Computed values

| Crystal | Symmetry | Case | Functional | Remark | Result | measured |
|---|---|---|---|---|---|---|
| Ge1 Si9 | No. 8 | point defect V_Si[0] (site 2 of 9), 30-atom cell | SCAN | - | calculated HOMO-LUMO gap 0.000 eV | - |
| Pb1 S2 Sn1 | No. 38 | 2D form, 2 layers | LDA | - | energy of cleavage 0.47 J/m² | - |
| MgCuP | Pnma | (100) surface, 9.7 Å film | PBEsol | - | mean distance to the closest neighbouring atom 2.413 Å; separation of the film's two opposite outermost atomic planes 8.887 Å; minimum atomic pair distance r_min 2.282 Å | - |
| Ge5 Si4 Sn1 | No. 8 | point defect V_Ge[0] (site 5 of 5), 30-atom cell, from the pure elements | PW91 | doubtful: it includes the strain energy of another functional's geometry | formation energy E_f 1.98 eV | - |
| Ni1 Pd1 Pt2 Si4 | No. 6 | - | AM05 | doubtful: it includes the strain energy of another functional's geometry | ΔH_mix relative to PtNiSi2 (Pm) and PtPdSi2 (Pm) 2.655 meV per atom | - |
| Pb3 S2 Se1 | No. 164 | - | BLYP | doubtful | electron effective mass 0.14 m_e | - |
| Al1 As3 B1 Ga1 | No. 156 | point defect In_Ga, 1 in 9 | HSE06@PBE | - | calculated widest band gap in the vicinity of the Fermi level 0.886 eV; calculated HOMO-LUMO gap 0.886 eV | - |
| TaTiNb2O8 | Pmmm | - | optB86b-vdW | doubtful: it includes the strain energy of another functional's geometry | ΔH_mix relative to TaNb3O8 (Pmmm) and TaTi3O8 (Pmmm) 1.537 meV per atom | - |
| Ge1 Se1 Sn1 Te1 | No. 160 | - | HSE06@PBE | - | calculated bandgap energy 0.66 eV | - |
| (001)-oriented Ba1 Pt1 Si1 surface | No. 198 | 13.3 Å film | CHGNet 0.3.0 (machine-learned potential) | - | E_surf 0.48 J/m² | - |
| Li3InGa | R3m | neutral Li vacancy (next to 3 Ga, 4 In and 7 Li), 35-atom cell, from the pure elements | PBEsol | - | formation energy E_f 0.91 eV | - |
| C1 Ge3 | No. 186 | point defect V_Ge[0] (next to 3 C), 32-atom cell, Ge-rich | PBEsol | - | formation energy E_f -0.15 eV | - |
| Al3Ga3As4P2 | Cm | - | PBEsol | - | formation enthalpy -0.40 eV per atom | - |
| GaAl4Sb5 | Imm2 | (100) surface, 8.7 Å film | PBEsol | - | VBM depth below vacuum 4.81 eV | - |
| lanthanum yttrium oxide (LaYO3) | No. 155 | (10-10) surface plane, 3.5 Å film | SevenNet-l3i5 (machine-learned potential) | - | E_surf 0.60 J/m² | - |
| Ru3Ag | P4/mmm | - | PW91 | doubtful: it includes the strain energy of another functional's geometry | formation enthalpy 0.37 eV per atom | - |
| Hf1 S5 Se1 Zr1 | No. 6 | - | SevenNet-l3i5+D3(BJ) (machine-learned potential) | - | lowest Γ-point phonon frequency excluding acoustic modes (imaginary reported as negative) 56.96 cm-1 | - |
| WN | P63mc | (10-10) surface, 10.0 Å film | PET-MAD-S 1.6 (machine-learned potential) | - | E_surf 0.71 J/m² | - |
| stannous fluoride (SnF2) | No. 92 | (001) surface plane, 6.4 Å film | PET-OMAD-S (machine-learned potential) | - | E_surf 0.38 J/m² | - |
| (100)-oriented Si2 Sn1 surface | No. 139 | 8.3 Å film | PBE | - | work function 4.46 eV | - |
| rock-salt SnSe | Fm-3m | (001) surface, 11.9 Å film | HSE06 | - | VBM depth below vacuum 4.18 eV | SnSe (orthorhombic (GeS-type, Pnma)): ionisation energy 4.92 eV ((100) face, XPS secondary cut-off) |
| Mo2 S2 Se1 Te1 | No. 156 | point defect As_Se (site 1 of 2), 1 in 6 | LDA | doubtful: it includes the strain energy of another functional's geometry | substitutional energy 1.21 eV | - |
| Ge1 Nb1 Si1 Ti1 | No. 8 | - | PET-OMat-S (machine-learned potential) | - | mean atomic volume 16.2 A^3/atom | - |
| Cd3 Te4 Zn1 | No. 215 | - | PBE | - | ω_max(Γ) of the simulation cell 154.5 cm-1; ΔH_mix relative to CdTe (F-43m) and ZnTe (F-43m) 6.784 meV per atom | - |
| (001)-oriented B20 manganese monosilicide surface | - | 6.7 Å film | WC | doubtful: it includes the strain energy of another functional's geometry | E_surf 2.47 J/m² | - |
| (110)-oriented Heusler Co2MnSi surface | - | 7.9 Å film | PBE | - | magnetic moment 1.12 μB/atom | - |
| silicon carbide (SiC) | No. 40 | - | PBE | - | mean atomic volume 11.3 A^3/atom | SiC (51-layer polytype, R3m): volume 10.34 Å³/atom (diffraction) |
| (11-20)-oriented Cd2 Mn3 Te5 surface | No. 160 | 6.8 Å film | PBE | not the ground state | work function 4.66 eV | - |
| SnGe3 | Fmm2 | neutral Sn-on-Ge antisite (next to 2 Ge and 2 Sn), 32-atom cell, Sn-rich | PBEsol | - | formation energy E_f 0.36 eV | - |
| magnesium germanium nitride (MgGeN2) | No. 156 | (11-20) surface plane, 9.6 Å film | HSE06@PBE | - | E_vac − E_CBM 3.65 eV | - |
| CoCu2Ti | P4mm | (110) surface, 8.6 Å film | PBE | - | calculated bandgap energy 0.00 eV | - |
| Ge5SiAsP5 | Cm | - | PBE+D3(BJ) | - | lowest Γ-point phonon frequency excluding acoustic modes (imaginary reported as negative) 73.93 cm-1 | - |